Calculated properties

With r2SCAN+rVV10, we obtain for TiMo2CN2 (P3m1) a net moment of 0.1 μB per atom. With r²SCAN, we obtain for the vanadium palladium silicide V$_6$PdSi (No. 200) a Poisson's ratio (Hill average) of 0.327, a longitudinal speed of sound in a polycrystal of 6.815 km/s, a transverse speed of sound in a polycrystal of 3.458 km/s and an elastic Debye temperature of 487.2 K. Calculations on rhombohedral lanthanum iron oxide with PET-OMat-S (machine-learned potential) yield a volume of 13 Å³ per atom. When LaFeO3 (Pnma) is measured, the volume is 12.14 Å³/atom (275 K, diffraction). With MS1, we obtain for BaLaHf2O5 (P4/mmm) (remark: doubtful: it includes the strain energy of another functional's geometry) an energy of formation of -3.2 eV per atom.